First-principles data

In experiments on NiFe2O4 (Fd-3m), the ordered moment is 4.73 μB (for Fe, octahedral site, neutron diffraction). In experiments on NiFe2O4 (spinel, Fd-3m), the saturation magnetisation is 0.34 T (298 K).
Task: estimate the r2SCAN+U result for NiFe2O4 in Pmma.
Answer: largest atomic magnetic moment 3.87 μ_B, magnetization 0.00 T and FM stabilisation energy against the most favourable competing order -200 meV per magnetic atom

Task: estimate the the RPA on the volume (on r2SCAN's orbitals) result for Fr2SrCdAt6 in I4/m.
Answer: V<sub>0</sub> (RPA) 48.11 Å^3/atom

Task: estimate the r²SCAN result for NbV2Ga in P42/mmc.
Answer: theoretical energy gap 0.0 eV

Task: estimate the r²SCAN result for C2 Ti1 U2 in C2/m, monoclinic.
Answer: cell volume per atom 14 Å^3/atom

Task: estimate the r2SCAN+rVV10 result for S5 Sb1 Sc2 in P-3m1, trigonal.
Answer: heat of formation -1.2 eV per atom

Q: What does r²SCAN give for C2 Mn2 Ta1 in R-3m, rhombohedral?
A: The cell volume per atom is 11 Å^3/atom.

Q: What does r²SCAN give for Ca3 La2 N4 in C2/m, monoclinic (no spin)?
A: The theoretical energy gap is 0.1 eV.

Q: What does r2SCAN+rVV10 give for F2 Nb1 O4 V1 in P3<sub>1</sub>, trigonal?
A: The ρ is 4.08 g/cm³, the energy relative to competing phases is 14 meV/atom and the E<sub>coh</sub> per atom is 6.00 eV per atom.

Q: What does r²SCAN give for V<sub>11</sub>MnCN<sub>5</sub>H<sub>2</sub> in Cm, monoclinic?
A: The heat of formation is -0.9 eV per atom.

Task: estimate the PBEsol result for H2 Nb8 Sb1 Sn5 V10 in Pmmm, orthorhombic.
Answer: total magnetic moment per atom 0.0 Bohr magnetons per atom

Task: estimate the r²SCAN result for the (10-10) C3 Fe1 Hf4 surface in P6<sub>3</sub>/mmc, hexagonal.
Answer: work function φ 3.5 eV

In experiments on Fe3Ga (Pm-3m), the volume is 12.45 Å³/atom (diffraction).
Q: What does LDA give for D03 Fe<sub>3</sub>Ga (compare: structure)?
A: The V<sub>LDA</sub> is 10.94 Å^3/atom, the LDA formation energy is -0.012 eV per atom and the largest atomic magnetic moment in the local density approximation is 2.29 μ_B.